compound  space group  system  expt.  theory  remark  result
GaInO₃  P6₃/mmc  -1.6% isotropic strain within the (0001) plane  -  DFT-PBE  -  out-of-plane strain normal to (0001) 1.472 %
Ba₂InSe₅Y  Cmc2₁  +4.5% isotropic strain within the (001) plane  -  DFT-r2SCAN  -  largest Se–ligand distance in the first coordination shell 3.010 angstrom; out-of-plane strain normal to (001) -4.027 %
CuSn2ZnO4  P4/nmm  -  -  DFT (LDA)  -  maximum local spin moment 0.002 μ_B
LuTaO4  P21/c  -  -  DFT-PBE  -  E_f -3.2 eV per atom
Ag₃Pd  Pnnm  -  -  DFT-PBE  -  E_f 0.0 eV per atom
Sr2YVO6  Fm-3m  -  -  DFT-PBEsol  -  mean atomic volume 13 Å³/atom
N₃Nb₂Ta  P6̄2m  -  -  PET-OMAD-S (machine-learned potential)  -  E_f -1.3 eV per atom
21R-CSi  -  +1.6% isotropic strain within the (0001) plane  unstrained CSi (P3m1): volume = 10.34 Å³/atom (diffraction)  PET-MAD-S 1.6 (machine-learned potential)  -  mean atomic volume 11 Å³/atom
ordered Ba₀.₅Sr₀.₅HfO₃  P4/mmm  strained +4.5% in shear between [110] and [001]  -  GLLB-SC  -  theoretical lowest direct bandgap 6.582 eV
O₂Si  C2/c  -  -  GLLB-SC  doubtful  hole effective mass mh* harmonically averaged over directions 3.099 m_e
WRe3Se2Te6  P3m1  -  -  optB88-vdW  -  DOS within ~0.4 eV of EF 0.632 states/eV per atom; spin polarization near the Fermi level 16.09 %; maximum local spin moment 0.685 μ_B
CGeRb₄S₂Si₂  Cm  uniaxial strain ε = +1.6% along [100]  -  DFT-PBE  -  elastic strain energy 0.571 meV per atom; axial stress under uniaxial loading (tensile positive) 0.414 GPa
face-centered cubic Pd  -  -  bulk modulus = 180.8 GPa (300 K)  TPSS  -  bulk modulus 192 GPa
zinc-blende InSb  F-43m  +1% uniaxial strain along [111]  -  PET-MAD-S 1.6 (machine-learned potential)  -  elastic strain energy 0.859 meV per atom; axial stress under uniaxial loading (tensile positive) 0.741 GPa
ordered Sn₀.₂₅Si₀.₇₅O₂  C2  -  -  rigid-ion Morse (force field)  -  mean atomic volume 15 Å³/atom
ScGaAl2O6  Cm  on the lattice of LuGaAl2O6  -  DFT-PBEsol  -  nearest-neighbor distance averaged over all atoms 1.843 angstrom; average Sc-site bond length (6 nearest neighbors) 2.127 angstrom
SiGe  Cm  -  -  DFT-PBEsol  -  E_f 0.0 eV per atom
O₆SnTiZn₂  R3  uniaxial strain ε = +0.5% along [0001]  -  PET-OMat-S+D3(BJ) (machine-learned potential)  -  mean atomic volume 11 Å³/atom
HgZnSTe  R3m  -  -  DFT (LDA)  -  DOS within ~0.2 eV of EF 0.075 states/eV per atom
Al5P4As  I-4  -3% biaxial strain in the (001) plane, other dimensions held  -  HSE06@PBE  -  theoretical lowest direct bandgap 2.408 eV
ordered CaZr₀.₅Hf₀.₅O₃  P4mm  -  -  DFT-PBE  -  density ρ 5.185 g/cm^3; nearest-neighbor distance averaged over all atoms 2.098 angstrom; lattice constant a 5.754 angstrom; lattice parameter c 4.313 angstrom; shortest Zr nearest-neighbor distance 1.972 angstrom
Cd₄Mg₂S₃Se₃  P3m1  -  -  PET-OMat-S (machine-learned potential)  -  Hill shear modulus 16.27 GPa; aggregate Young's modulus Y (VRH) 43.92 GPa; elastic stiffness constant C11 71.42 GPa; elastic stiffness constant C12 40.44 GPa; elastic stiffness constant C13 34.52 GPa; elastic stiffness constant C33 77.44 GPa
Sc2GeSiO7  C2/m  C2/m order with 100% unlike pairs  -  SevenNet-0+D3(BJ) (machine-learned potential)  -  E_f -3.0 eV per atom
C₈Ta₇Zr  I4/mmm  -  -  DFT-PBEsol  -  lattice constant a 4.472 angstrom; lattice parameter c 17.84 angstrom; density ρ 13.53 g/cm^3; nearest-neighbor distance averaged over all atoms 2.217 angstrom; shortest Ta nearest-neighbour distance 2.200 angstrom; largest Ta–ligand distance in the first coordination shell 2.243 angstrom